Simulation summary

[PBEsol+DMFT] TaMoVCrC2 (space group P4mm, tetragonal), uniaxially strained by -2% along [110]: calculated band gap = 0.00 eV
[PBEsol] NbZr3Ga2 (space group Fmm2, orthorhombic): calculated band gap = 0.00 eV
[HISS] Cd2HgCu2S5 (space group R3m, rhombohedral): calculated band gap = 0.00 eV
[HSE06] Ag2SnSTeSe (space group Cc): calculated band gap = 0.75 eV
[HSE06] TaWGeSi3 (space group P4mm, tetragonal), ε_biax = +1.6% in the (100) plane, all other strains zero: calculated band gap = 0.00 eV
[HSE06] W3Al5 (space group Pmmm), on the lattice of Nb3Al5: calculated band gap = 0.00 eV
[evGW@r2SCAN] SrCaCl4 (space group Cmmm): calculated band gap = 9.48 eV
[HSE06] ScLi2Sb (space group P4/mmm), on the lattice of ScAg2Sb: calculated band gap = 0.00 eV
[BLYP] NbAg2 (space group P6/mmm, hexagonal): calculated band gap = 0.00 eV
[optB88-vdW] Nb2VMo (space group Fm-3m, cubic): calculated band gap = 0.00 eV
[M08-SO] hexagonal ZnTe (space group P6_3mc, hexagonal), shear strain of +1.12% between the [1-100] and [11-20] directions: calculated band gap = 3.69 eV; vs experiment: ZnTe (P63mc): band gap 2.3 eV (nanostructure, micro-photoluminescence of single nanowires at room temperature)
[MS-B86bl] Ti2Nb2C3 (space group I4/mmm): calculated band gap = 0.00 eV
[r²SCAN] Ti2Rh (space group I4/mmm, tetragonal), (100) biaxial strain, ε = -1%: calculated band gap = 0.00 eV; vs experiment: unstrained Ti2Rh (phase not stated): band gap 0 eV (a metal, no gap)
[HSE06] MgRhZn (space group Amm2, orthorhombic): calculated band gap = 0.00 eV
[HSE06] Ag8CuNi (space group Cmmm, orthorhombic), ε_biax = +3% in the (001) plane, all other strains zero: calculated band gap = 0.00 eV
[HISS+SOC] Hf2NbC2N (space group I4mm, tetragonal), same cell size and shape as Hf2ZrC2N: calculated band gap = 0.00 eV
[HSE06] BiCuSeO (space group P4/nmm, tetragonal), at 12 GPa: calculated band gap = 1.51 eV; vs experiment: BiCuSeO (ZrSiCuAs type, P4/nmm) at ambient pressure: band gap 0.8 eV (indirect)
[r²SCAN] RbScSnBr6 (space group P312, trigonal): calculated band gap = 2.85 eV
[HSE06] Ca6ZrSe8 (space group Fm-3m, cubic), (001) biaxial strain, ε = -2.25%: calculated band gap = 2.48 eV
[r2SCAN+D3(BJ)-ATM+SOC] Cu2CaGeTe4 (space group I-42m, tetragonal): calculated band gap = 0.64 eV
[HSE06] CaSe2 (space group I4/mcm, tetragonal): calculated band gap = 1.30 eV
[N12] Lu2InSn3O6 (space group C2/m, monoclinic): calculated band gap = 0.00 eV
[SCAN] Si7C (space group Pm), on the lattice of Ge7C: calculated band gap = 0.00 eV
[MN15-L] Nb2Ag (space group Fmmm, orthorhombic): calculated band gap = 0.00 eV